When perovskite strontium ferrate(IV) (+3% biaxial strain in the (110) plane) is calculated with SOGGA (remark: without LO-TO splitting), the ω$_{max}$(Γ) is 531 1/cm. In experiments on unstrained SrFeO3 (cubic perovskite, Pm-3m), the highest zone-centre phonon is 559 cm⁻¹ (300 K, far-infrared ellipsometry).
When Mg$_2$Pb$_4$SSe$_4$Te [C2/m, No. 12] is calculated with PET-MAD-S 1.6 (machine-learned potential) (remark: without LO-TO splitting), the ω$_{max}$(Γ) is 208 1/cm.
When Ge$_2$SSe$_3$Sn$_2$ [R3m, No. 160] (-0.75% uniaxial strain along [11-20]) is calculated with r2SCAN meta-GGA (remark: without LO-TO splitting), the ω$_{max}$(Γ) is 243 1/cm.
We ran HSE06 hybrid DFT on fluorite-type LuH2 [Fm-3m] (+1.5% shear strain between [001] and [110]) (remark: without LO-TO splitting) and found that its ω$_{max}$(Γ) is 1223 1/cm. Experimentally, unstrained LuH2 (Fm-3m) has a highest zone-centre phonon of 1200 cm⁻¹ (powder, Raman spectroscopy).
When Si$_5$Sn [P3m1, No. 156] is calculated with DFT (PBEsol) (remark: without LO-TO splitting), the ω$_{max}$(Γ) is 481 1/cm.
We ran r2SCAN meta-GGA on AsBaBrMg [P4/nmm, No. 129] (remark: without LO-TO splitting) and found that its ω$_{max}$(Γ) is 270 1/cm.
We ran DFT (PBEsol) on ErI$_6$K$_2$Rb [R3, No. 146] (remark: without LO-TO splitting) and found that its ω$_{max}$(Γ) is 128 1/cm.
When BiIn$_2$Ni$_4$SbTi$_4$ [I$\bar{4}$, No. 82] (-0.5% biaxial strain in the (001) plane) is calculated with HSE06 hybrid DFT (remark: without LO-TO splitting), the ω$_{max}$(Γ) is 270 1/cm.